Calculated properties

In the lab, Ge (Fd-3m) shows a volume of 22.63 Å³/atom (298 K, diffraction).
Task: estimate the PBEsol result for cubic Ge (No. 229).
Answer: volume 18.4 Å³ per atom

Q: What does LDA give for tetragonal Sb2U (No. 129) (remark: not the ground state)?
A: The magnetic moment is 0.57 μB per atom.

Q: What does HSE06 give for tetragonal Al5Ni2Zr (No. 139)?
A: The volume is 14.5 Å³ per atom.

Q: What does LDA give for FeNi2 (Pnma)?
A: The calculated band gap is 0.00 eV.